DFT results

[PBEsol+DMFT on the frontier bands at 600 K, paramagnetic] titanium(III) oxychloride (TiOCl) (Pmmn), kelvin: 600: Eg from paramagnetic frontier-band DMFT = 2.4 eV, persistent local magnetic moment along one axis in the paramagnetic state (frontier-band DMFT) = 1 μB, single-axis instantaneous local moment (frontier-band DMFT) = 1 μB; vs experimental value: TiOCl (orthorhombic FeOCl type, Pmmn): band gap 2.0 eV (optical spectroscopy)
[PBEsol+DMFT on the frontier bands at 600 K, paramagnetic] K2NiF4-type CrSr₂O₄, kelvin: 600: Eg from paramagnetic frontier-band DMFT = 1.3 eV, persistent local magnetic moment along one axis in the paramagnetic state (frontier-band DMFT) = 2 μB, single-axis instantaneous local moment (frontier-band DMFT) = 1.99 μB; vs experimental value: CrSr2O4 (I4/mmm): band gap 0.3 eV (film, in-plane optical conductivity)
[r2SCAN+DMFT on the frontier bands at 600 K, paramagnetic] yttrium chromate(V) (YCrO₄) (I4₁/amd), bands: r2scan, kelvin: 600: Eg from paramagnetic frontier-band DMFT = 2.8 eV, persistent local magnetic moment along one axis in the paramagnetic state (frontier-band DMFT) = 1 μB, single-axis instantaneous local moment (frontier-band DMFT) = 1 μB
[PBEsol+DMFT on the frontier bands at 600 K, paramagnetic] CuBrCl (Cm), kelvin: 600: Eg from paramagnetic frontier-band DMFT = 2.1 eV, persistent local magnetic moment along one axis in the paramagnetic state (frontier-band DMFT) = 1 μB, single-axis instantaneous local moment (frontier-band DMFT) = 1 μB
[r2SCAN+DMFT on the frontier bands at 600 K, paramagnetic] V₂Cl₅F (Fdd2), bands: r2scan, kelvin: 600: Eg from paramagnetic frontier-band DMFT = 3.2 eV, persistent local magnetic moment along one axis in the paramagnetic state (frontier-band DMFT) = 2 μB, single-axis instantaneous local moment (frontier-band DMFT) = 2 μB
[PBEsol+DMFT on the frontier bands at 600 K, paramagnetic] Cs2Cu3O4 (R-3m), kelvin: 600: Eg from paramagnetic frontier-band DMFT = 3.4 eV, persistent local magnetic moment along one axis in the paramagnetic state (frontier-band DMFT) = 1 μB, single-axis instantaneous local moment (frontier-band DMFT) = 1 μB
[r2SCAN+DMFT on the frontier bands at 600 K with J = 0.9 eV, paramagnetic] cobalt(III) fluoride (CoF₃) (C2/c), j: 0.9, bands: r2scan, kelvin: 600: Eg from paramagnetic frontier-band DMFT = 2.3 eV, persistent local magnetic moment along one axis in the paramagnetic state (frontier-band DMFT) = 4 μB, single-axis instantaneous local moment (frontier-band DMFT) = 3.98 μB